Simulation summary

r²SCAN predicts that Ti2Ge (P-62m) has a rigidity modulus of 81 GPa and an E-modulus of 205 GPa.
r2SCAN+U gives ilmenite-type MnSnO3 a rigidity modulus of 57 GPa and an E-modulus of 152 GPa.
r²SCAN predicts that double perovskite Ca2TiSiO6 has a rigidity modulus of 139 GPa and an E-modulus of 343 GPa. When Ca2TiSiO6 (Fm-3m) is measured, the shear modulus is 109 GPa (ultrasonic interferometry).
r2SCAN+U predicts that MgMnTi2O6 (R3, no. 146) has a rigidity modulus of 83 GPa and an E-modulus of 215 GPa.
r2SCAN+U+rVV10 gives SrCeV2O8 (I-4m2, no. 119) a rigidity modulus of 37.8 GPa and an E-modulus of 103 GPa.
r²SCAN gives Sr4Ru2O9 (P321, no. 150) a rigidity modulus of 48 GPa and an E-modulus of 123 GPa.
r²SCAN gives Zr3Si2 (P4/mbm) a rigidity modulus of 94 GPa and an E-modulus of 231 GPa.
r²SCAN gives ScTi2Co3 (P4/mmm, no. 123) a rigidity modulus of 85 GPa and an E-modulus of 213 GPa.
r2SCAN+U predicts that YMn7O12 (Im-3, no. 204) has a rigidity modulus of 65 GPa and an E-modulus of 176 GPa.
r²SCAN gives MgP2 (Pna21, no. 33) a rigidity modulus of 25 GPa and an E-modulus of 65 GPa.
r²SCAN gives Na4(O2)3 (R3c, no. 161) a rigidity modulus of 21 GPa and an E-modulus of 54 GPa.
r2SCAN+U gives ZrV3O9 (C2, no. 5) a rigidity modulus of 37 GPa and an E-modulus of 96 GPa.
r2SCAN+rVV10 predicts that Ra3Y4O9 (R32) has a rigidity modulus of 54 GPa and an E-modulus of 138 GPa.
r²SCAN gives Pd3Te8 (R-3, no. 148) a rigidity modulus of 29 GPa and an E-modulus of 76 GPa.
r²SCAN predicts that Al2GeTe (I-42d, no. 122) has a rigidity modulus of 33 GPa and an E-modulus of 82 GPa.
r²SCAN gives ZnBeO2 (Pmc21) a rigidity modulus of 80 GPa and an E-modulus of 209 GPa.